Calculations on CaBiF7 [P21] with r2SCAN yield a computed VBM–CBM gap of 1.58 eV.
Calculations on RbGdS2 [R-3m] with r2SCAN yield an incompressibility of 45 GPa.
With r2SCAN, we obtain for Tm2In [I4/mmm] a mass per unit volume of 9.24 g/cc, a ΔE vs. competing phases of 60 meV atom⁻¹ and a N(E_F) of 0.84 per eV per atom.
With r2SCAN+rVV10, we obtain for NaMn2AlTe4 [I-42m] a maximum magnetic moment on an individual atom of 4.36 μB, a saturation magnetization of 0.00 T and a magnetic energy difference ΔE = E_other − E_FM (lowest-energy other order) of -57.7 meV per magnetic atom.
With r2SCAN+U, we obtain for Mn4TiO6 [I-4] a mass per unit volume of 4.06 g/cc and a ΔE vs. competing phases of 179 meV atom⁻¹.
With PBE, we obtain for Heusler Ni2VGa a mass per unit volume of 8.09 g/cc, a ΔE vs. competing phases of 22 meV atom⁻¹, an atomisation energy per atom of 4.67 eV/atom and a N(E_F) of 0.86 per eV per atom.
With r2SCAN, we obtain for LiZn3 [Pm-3m] a mass per unit volume of 6.02 g/cc, a ΔE vs. competing phases of 47 meV atom⁻¹, an atomisation energy per atom of 1.62 eV/atom and a N(E_F) of 0.28 per eV per atom.
Calculations on NaLi2AuO2 [Pnnm] with r2SCANh yield a formation energy of -1.44 eV/atom.
With HSE06, we obtain for CsNa2Au3Sb2 [R-3m] a formation energy of -0.45 eV/atom.
With r2SCAN0, we obtain for RbTlSr2F6 [Fm-3m] a formation energy of -3.44 eV/atom.
With r2SCAN, we obtain for KAuSe2 [P4/mbm] a mean atomic volume of 27.9 Å³ per atom. Experimentally, it has a volume of 27.16 Å³/atom (diffraction).
Calculations on Rb2MgSnO4 [Pnnm] with r2SCAN+rVV10 yield a formation energy of -2.06 eV/atom.
Calculations on SrNi5SnP2 [Cmcm] with r2SCAN yield a mass per unit volume of 6.96 g/cc, an atomisation energy per atom of 4.50 eV/atom and a N(E_F) of 0.482 per eV per atom.
Calculations on RbSn2 [P63/mmc] with r2SCAN yield a mass per unit volume of 4.58 g/cc, an atomisation energy per atom of 2.65 eV/atom and a N(E_F) of 0.51 per eV per atom.
Calculations on TiTaMoO6 [P-31m] with r2SCAN+U yield a mass per unit volume of 6.94 g/cc.
Calculations on Tm(OH)2Cl [P21/m] with optB86b-vdW (remark: 4f levels left out) yield a computed VBM–CBM gap of 4.70 eV.
With r2SCAN, we obtain for LuCoB4 [Cmcm] a mean atomic volume of 8.9 Å³ per atom.
With HSE06, we obtain for La2CI2 [P-3m1] a computed VBM–CBM gap of 0.94 eV.
With r2SCAN, we obtain for Li11Sm3Os2 [P4/mmm] a mass per unit volume of 4.30 g/cc, a ΔE vs. competing phases of 41 meV atom⁻¹ and a N(E_F) of 0.41 per eV per atom.
Calculations on SrCrSb [P4/nmm] (transition: Néel) with r2SCAN fit to orders yield a mean-field Néel temperature T_N from energy mapping of 1349 K, a Curie–Weiss temperature Θ_CW from exchange parameters fitted to magnetic orderings of -1335 K, a magnon bandwidth from energy mapping of 148 meV and a spin-wave velocity (total-energy mapping) of 43.3 km s⁻¹.
Calculations on arsenic triiodide [R-3] with r2SCAN+rVV10 yield a mean atomic volume of 37.7 Å³ per atom. When it is measured, the volume is 40.19 Å³/atom (diffraction).
With PBE, we obtain for AgAuF7 [Imma] a maximum magnetic moment on an individual atom of 0.23 μB, a saturation magnetization of 0.00 T and a magnetic energy difference ΔE = E_other − E_FM (lowest-energy other order) of -11 meV per magnetic atom.
Calculations on Fe3(HPO4)2(OH)5·H2O [P1] with r2SCAN+rVV10 yield a net spin moment of 0.18 μ_B/atom.
Calculations on NaOH [P213] with PBE yield a mean atomic volume of 12.6 Å³ per atom. Measurements on NaOH (P21/m) find a volume of 10.98 Å³/atom (diffraction).
With r2SCAN, we obtain for YFe2P2 [I4/mmm] a maximum magnetic moment on an individual atom of 1.02 μB, a saturation magnetization of 0.00 T, a magnitude of the spin polarization at the Fermi level of 0.0 % and a magnetic energy difference ΔE = E_other − E_FM (lowest-energy other order) of -6.7 meV per magnetic atom.
Calculations on K2PdSe2 [Immm] with HSE06 yield a computed VBM–CBM gap of 1.52 eV.
With HSE06, we obtain for double perovskite Ca2AlNbO6 a computed minimum direct energy gap of 5.17 eV.
Calculations on NaBaP [P-62m] with DD-r2SCANH with spin-orbit coupling yield a DD-r²SCANH direct–fundamental gap difference E_g,dir − E_g of 0.00 eV.
Calculations on KNiPO4·H2O [Pmn21] with r2SCAN+rVV10 yield a formation energy of -1.86 eV/atom.
Calculations on CaCuP [P63/mmc] with r2SCAN+rVV10 yield a formation energy of -1.00 eV/atom.
With HSEsol, we obtain for SrMgP2Se6 [P-31c] a computed minimum direct energy gap of 3.20 eV and a mass per unit volume of 4.03 g/cc.
Calculations on NaMnCrF6 [P321] with r2SCAN+U (remark: the magnetic order is undecided) yield a net spin moment of 0.89 μ_B/atom. Experimentally, NaMnCrF6 (phase not stated) has a saturation moment per atom of 0.67 μB (4.2 K).